DFT results

crystal	space group	measured	functional	enthalpy of formation [eV atom⁻¹]
rock-salt CsH	Fm-3m	formation enthalpy -54.21 kJ/mol, or -0.2809 eV/atom (fcc)	PBE0	-0.20
NbAu$_{2}$	P6/mmm, hexagonal	-	BEEF-vdW, with its ensemble's spread	-0.06
gadolinium aluminate perovskite	-	formation enthalpy -1785 kJ/mol (perovskite, 298 K)	BEEF-vdW	-3.30
olivine cobalt(II) orthosilicate	-	formation enthalpy -353 kcal/mol (single crystal, 298 K)	r2SCAN	-1.93
trirutile-type nickel tantalate	-	-	PBE	-2.36
rock-salt thulium arsenide	Fm$\bar{3}$m, cubic	formation enthalpy -72.8 kcal/mol, or -1.58 eV/atom (NaCl structure)	OFR2	-1.68
CuCd(SeO$_{3}$)$_{2}$	P2$_{1}$/c, monoclinic	-	HSEsol	-0.94
Pd$_{2}$Ga	Pnma, orthorhombic	formation enthalpy -193 kJ/mol (give or take 0.021, by high-temperature direct synthesis calorimetry)	optB88-vdW	-0.60
bismuth thiophosphate (BiPS$_{4}$)	Ibca, orthorhombic	-	r2SCANh	-0.38
Na2SrGeS4	R3c	-	HSEsol	-1.32
tetragonal bismuth chloride oxide	P4/nmm, tetragonal	formation enthalpy -369.35 kJ/mol, or -1.276 eV/atom (298 K)	optB88-vdW	-1.49
Rb$_{3}$Ta$_{2}$AsS$_{11}$	Cc, monoclinic	-	r2SCAN	-1.00